DFT results

HSE06 run on Ta2NbWRu2 [Cmmm], +3% uniaxial deformation along [001], cell otherwise fixed finished: lowest optical phonon frequency at Γ (imaginary shown as negative) = 94.47 1/cm
PBEsol run on Ti3TaNi2 [Fmm2] (remark: without LO-TO splitting) finished: ω_max(Γ) = 320 1/cm
PET-OMat-S (machine-learned potential) run on Pt6AuAs [Fm-3m] finished: B_0 = 205 GPa
SCAN run on MgLaAl2 [P4/mmm] finished: enthalpy of formation = -0.25 eV/atom
LDA run on ordered In0.25Al0.75As0.25Sb0.75 [R3m] finished: m_e* = 0.14 m0
PBEsol run on Y2InN [R-3m] finished: B_0 = 90 GPa
HSE12 run on Cu4P [I4/m] finished: lowest optical phonon frequency at Γ (imaginary shown as negative) = -98.87 1/cm
r²SCAN run on wurtzite silicon carbide, [1-100]–[11-20] shear strain: +4.5% finished: static relative permittivity = 10.0; vs measured: unstrained SiC (phase not stated): static permittivity 10.4 (microwave frequency)
PET-OMat-S (machine-learned potential) run on CaZnSSe [P-4m2] finished: cell volume per atom = 27.3 Å3/atom
HSE06 run on NiAu3In2 [P-3m1] finished: mean density of states in a window of roughly ±0.2 eV centred on E_F = 0.258 states/eV per atom
r2SCAN+D3(BJ) run on Sb4O2S2TeSe [Cm] finished: mean interatomic distance between selenium and its 3 nearest neighbouring atoms = 2.771 angstrom, mean interatomic distance between tellurium and its 3 nearest neighbouring atoms = 2.938 angstrom
PBEsol run on RbKAuAs [P21/m], -2.25% biaxial strain parallel to (010) finished: lowest optical phonon frequency at Γ (imaginary shown as negative) = 39.40 1/cm
HSE12s run on WAlB4 [P6/mmm] finished: cell volume per atom = 8.5 Å3/atom
PBEsol run on La2Ni2SiP [P-6m2] (remark: doubtful: two programs disagree under PBEsol) finished: out-of-plane (c-axis) ρλ product = 180.8 10⁻¹⁶ Ω m²
r2SCAN+D3(BJ)-ATM run on moganite (silica), +1% biaxial strain parallel to (010) finished: cell volume per atom = 12.6 Å3/atom; vs measured: unstrained SiO2 (C2/c): volume 12.67 Å³/atom (298 K, diffraction)
r²SCAN run on YScInN3 [P3m1], -0.75% biaxial strain in the (10-10) plane finished: cell volume per atom = 12.8 Å3/atom